trigonal Cr6O [P-31m] was studied in r2SCAN-L, where its mean atomic volume equals 10.8 Å^3/atom.

tetragonal Ge2Y [I41/amd] (under biaxial strain of -2% in the (001) plane) was studied in GGA-PBEsol, where its mean atomic volume equals 20.5 Å^3/atom.

Within SevenNet-l3i5 (machine-learned potential), orthorhombic AlCo5Mo2 [Amm2] is found to have a mean atomic volume of 12.1 Å^3/atom.

orthorhombic carbon dioxide (CO2) [Cmce] was studied in LDA, where its mean atomic volume equals 12.4 Å^3/atom. When CO2 (Pa-3) is measured, the volume is 14.82 Å³/atom (150 K, diffraction).

orthorhombic Fe7Pt [Cmmm] (under biaxial strain of +2% in the (010) plane) was studied in PET-OMat-S (machine-learned potential), where its mean atomic volume equals 12.6 Å^3/atom.

tetragonal AsPd5Pt [P4/mmm] (under biaxial strain of -1.5% in the (001) plane) was studied in GGA-PBEsol, where its mean atomic volume equals 15.1 Å^3/atom.

ZnTi2O4 [Fd-3m] (+2% biaxial strain in the (111) plane) was studied in GFN1-xTB (tight binding), where its mean atomic volume equals 10.3 Å^3/atom.

selenospinel CuRh2Se4 was studied in r²SCAN, where its mean atomic volume equals 19.6 Å^3/atom.

monoclinic AsGdO2S [Cm] was studied in SevenNet-l3i5 (machine-learned potential), where its mean atomic volume equals 18.1 Å^3/atom.

C20H14N2S6 [P21/c] (at 1.5 GPa) was studied in rVV10, where its mean atomic volume equals 10.7 Å^3/atom. Experimentally, C20H14N2S6 (P21/c) at ambient pressure has a volume of 12.11 Å³/atom (271 K, diffraction).

Ba2SiO4 [P21/m] (-3.6% biaxial strain in the (100) plane) was studied in HSE, where its mean atomic volume equals 17.4 Å^3/atom. When unstrained Ba2SiO4 (Pnma) is measured, the volume is 15.84 Å³/atom (diffraction).

tetragonal Pd5Ti2Zr [P4/mmm] was studied in EAM (force field) (remark: doubtful: it relaxed to a cell whose proportions differ from the given one's by over 8%), where its mean atomic volume equals 17.0 Å^3/atom.

tetragonal Ag2Al3Co [P4/mmm] was studied in GGA-PBEsol, where its mean atomic volume equals 14.3 Å^3/atom.

Within r²SCAN, rhombohedral Br6In2RbY [R3] (under biaxial strain of +1.6% in the (10-10) plane) is found to have a mean atomic volume of 39.8 Å^3/atom.

Ca2Ag2PbSn3 [Cm] (at 0.5 GPa) was studied in SOGGA, where its mean atomic volume equals 24.3 Å^3/atom.

Within rev-vdW-DF2, trigonal AlBNSb [P3m1] is found to have a mean atomic volume of 15.0 Å^3/atom.

rhombohedral Ca2Rh3Ti [R-3m] (under biaxial strain of +1.2% in the (11-20) plane) was studied in r²SCAN, where its mean atomic volume equals 18.5 Å^3/atom.

Within GGA-PBEsol, orthorhombic CuNaSe [Cmme] is found to have a mean atomic volume of 24.3 Å^3/atom. As measured, CuNaSe (P4/nmm) has a volume of 19.11 Å³/atom (diffraction).

trigonal AlAs4Ga3 [P3m1] was studied in r²SCAN, where its mean atomic volume equals 22.8 Å^3/atom.

Within MACE-MPA-0+D3(BJ) (machine-learned potential), orthorhombic C13H9NSe [P212121] (under 1 GPa) (remark: doubtful: it relaxed to a cell whose proportions differ from the given one's by over 8%) is found to have a mean atomic volume of 10.4 Å^3/atom. In experiments on C13H9NSe (P212121) at ambient pressure, the volume is 10.91 Å³/atom (163 K, diffraction).

monoclinic PbPd8Sn3 [Pm] (-1% [100] uniaxial strain) was studied in PET-OMat-S (machine-learned potential), where its mean atomic volume equals 17.6 Å^3/atom.

triclinic C10H18Br2N4S2Sn [P-1] (under 1.5 GPa) was studied in PET-OMAD-S+D3(BJ) (machine-learned potential), where its mean atomic volume equals 9.6 Å^3/atom. When C10H18Br2N4S2Sn (P-1) at ambient pressure is measured, the volume is 11.75 Å³/atom (293 K, diffraction).

face-centered cubic iridium (under biaxial strain of +1.5% in the (110) plane) was studied in rMS-RPBEl, where its mean atomic volume equals 14.3 Å^3/atom. Experimentally, unstrained Ir (Fm-3m) has a volume of 14.15 Å³/atom (diffraction).

hexagonal GaGdHg [P63/mmc] (+2% [1-100] uniaxial strain) was studied in GGA-PBEsol, where its mean atomic volume equals 22.1 Å^3/atom.